Computed values

- wurtzite MgTe (#186), +2% biaxial strain in the (0001) plane: PET-OMat-S (machine-learned potential) volume 35 Å³ per atom [experiment: unstrained MgTe (P63mc): volume = 32.42 Å³/atom (diffraction)]
- WS3 (#129): GFN1-xTB (tight binding) (remark: doubtful: it relaxed to a cell whose proportions differ from the given one's by over 8%) volume 27 Å³ per atom
- TlAl2 (#164): PBE volume 22 Å³ per atom
- ScInN2 (#166), +1.5% uniaxial strain along [0001]: PBE volume 12 Å³ per atom
- Ni3In2Bi2 (#12), +3% biaxial strain in the (100) plane: optB88-vdW volume 21 Å³ per atom
- LiNb2O5 (Cmmm): MACE-MPA-0 (machine-learned potential) volume 13 Å³ per atom
- MnFePd6 (P4/mmm), -0.75% biaxial strain in the (001) plane: PBEsol volume 14 Å³ per atom
- In2TeS (Fmmm): LDA volume 27 Å³ per atom
- In4S3Te3 (#160): LDA volume 25 Å³ per atom
- Sn4Se5S3 (#8), +0.5% uniaxial strain along [100]: PBE volume 27 Å³ per atom
- Mn3NF12 (#229): PBE+U volume 14 Å³ per atom
- Sr2ZrHfS6 (P-3m1): PBE volume 25 Å³ per atom
- Pb2HfRuO6 (#225): PBEsol volume 13 Å³ per atom
- WPO5 (#62): PET-MAD-S 1.6 (machine-learned potential) volume 14 Å³ per atom [experiment: WPO5 (Pna21): volume = 13.67 Å³/atom (diffraction)]
- RbAlO2 (#227), +0.8% biaxial strain in the (001) plane: PET-OMAD-S (machine-learned potential) volume 16 Å³ per atom [experiment: unstrained RbAlO2 (Fd-3m): volume = 15.47 Å³/atom (diffraction)]
- Hf3GeO8 (#215), -1% biaxial strain in the (111) plane: PBE volume 11 Å³ per atom